Simulation summary

PBEsol run on orthorhombic Ni6PtFe (space group Cmcm), biaxial ε∥ = +0.75%, (010) plane finished: V/N = 11.3 Å³/atom
SCAN run on simple cubic Bi finished: V/N = 33.6 Å³/atom [experiment: Bi (R-3m): volume 34.99 Å³/atom (4 K, diffraction)]
r2SCAN run on rhombohedral PdPtCs4 (space group R-3m) finished: V/N = 46.8 Å³/atom
PBE run on Mg2STe (space group P3m1), -1% biaxial strain in the (11-20) plane finished: V/N = 28.7 Å³/atom
PET-OMat-S (machine-learned potential) run on cubic CuBe2 (space group Fd-3m), P = 9 GPa finished: V/N = 8.4 Å³/atom
BLYP+D3 run on trigonal Ga3AsSb2 (space group P3m1) finished: V/N = 28.7 Å³/atom
r2SCAN run on tetragonal RhSbO4 (space group I4_1md) finished: V/N = 11.2 Å³/atom
PBE run on tetragonal Hf2HF (space group P-4m2), P = 6 GPa finished: V/N = 13.4 Å³/atom
PBE+U run on InCuGa2O4 (space group P-6m2), +1.6% biaxial strain in the (10-10) plane finished: V/N = 12.6 Å³/atom
PET-OMat-S (machine-learned potential) run on monoclinic VTiO4 (space group Pc), biaxial ε∥ = -3%, (010) plane finished: V/N = 10.2 Å³/atom
r2SCAN run on tetragonal K2HF (space group P4/mmm), biaxial ε∥ = +1%, (110) plane finished: V/N = 20.5 Å³/atom
PBE+U run on orthorhombic InEuF5 (space group P2_12_12_1) finished: V/N = 15.8 Å³/atom
PET-MAD-S 1.6 (machine-learned potential) run on CsSnBr2I (space group Amm2), +2% uniaxial strain along [001] finished: V/N = 42.5 Å³/atom
PBE run on orthorhombic Pt2Fe5Ru (space group Cmmm) finished: V/N = 13.2 Å³/atom
SevenNet-0 (machine-learned potential) run on orthorhombic NbZrN2 (space group Amm2) finished: V/N = 11.5 Å³/atom
MACE-MPA-0 (machine-learned potential) run on Sr2SnHfO6 (space group P4/mmm), at 8 GPa finished: V/N = 13.3 Å³/atom
PET-MAD-S 1.6 (machine-learned potential) run on Mg2In2O5 (space group P63/mmc) finished: V/N = 12.9 Å³/atom
PBE run on L10 CuNi (space group P4/mmm) finished: V/N = 11.4 Å³/atom
PBEsol run on orthorhombic HgCd4S5 (space group Imm2), biaxial ε∥ = +1%, (001) plane finished: V/N = 24.9 Å³/atom
LDA run on tetragonal TiZrHf4Si2O16 (space group P-4m2) finished: V/N = 11.4 Å³/atom
PET-OMAD-S (machine-learned potential) run on ZrSi2O6 (space group C2), -1% uniaxial strain along [100] finished: V/N = 15.6 Å³/atom
PET-OMat-S+D3(BJ) (machine-learned potential) run on trigonal Hg2SSe (space group P3m1) finished: V/N = 27.7 Å³/atom
MACE-MPA-0 (machine-learned potential) run on tetragonal Al2GaScP4 (space group P4/mmm), biaxial ε∥ = +2%, (001) plane finished: V/N = 17.6 Å³/atom
LDA run on trigonal GeSi3 (space group P3m1) finished: V/N = 20.4 Å³/atom